DFT results

We ran r²SCAN+rVV10 on Li2PdF4 (I4/m) and found that its average volume per atom is 12.4 Å³/atom. When BaLa3PbBi (P4/nmm) is calculated with GGA-PBE, the average volume per atom is 37.8 Å³/atom. When ScPd3B (Pm-3m) is calculated with r²SCAN+rVV10, the average volume per atom is 14.7 Å³/atom. When CsKMg2F6 (Fm-3m) is calculated with r²SCAN, the average volume per atom is 13.7 Å³/atom. When RhSi2 (Fm-3m) is calculated with GGA-PBE, the average volume per atom is 15.3 Å³/atom. When BaNi2Ge2 (I4/mmm) is calculated with r²SCAN+rVV10, the average volume per atom is 19.9 Å³/atom. When PbSnO3 (R-3) is calculated with r²SCAN+rVV10, the average volume per atom is 16.4 Å³/atom. As measured, PbSnO3 (Fd-3m) has a volume of 15.39 Å³/atom (diffraction). We ran r²SCAN on BaTb2PdO5 (P4/mbm) and found that its average volume per atom is 14.0 Å³/atom. Experimentally, BaTb2PdO5 (P4/mbm) has a volume of 14.06 Å³/atom (diffraction). When Mo3O2S6 (P321) is calculated with r²SCAN+D4, the average volume per atom is 18.2 Å³/atom. We ran rev-vdW-DF2 on Sr2TeI2 (P-3m1) and found that its average volume per atom is 41.8 Å³/atom. We ran r²SCAN on Pd2P (P-62m) and found that its average volume per atom is 14.4 Å³/atom. When TlOCl (R-3m) is calculated with r²SCAN+rVV10, the average volume per atom is 18.8 Å³/atom.